DFT results

Al3 Ga3 S3 Se2 Te1 in No. 157 (-2% (0001) biaxial strain) was studied in HSE06+D3(BJ), where its lowest q = 0 optical phonon frequency ν_opt (minus sign if imaginary) equals 63.46 cm⁻¹. half-Heusler MgCuSb in F-43m was studied in DFT-PBEsol, where its volume per atom equals 19.5 Å^3/atom. In experiments on it, the volume is 19.55 Å³/atom (diffraction).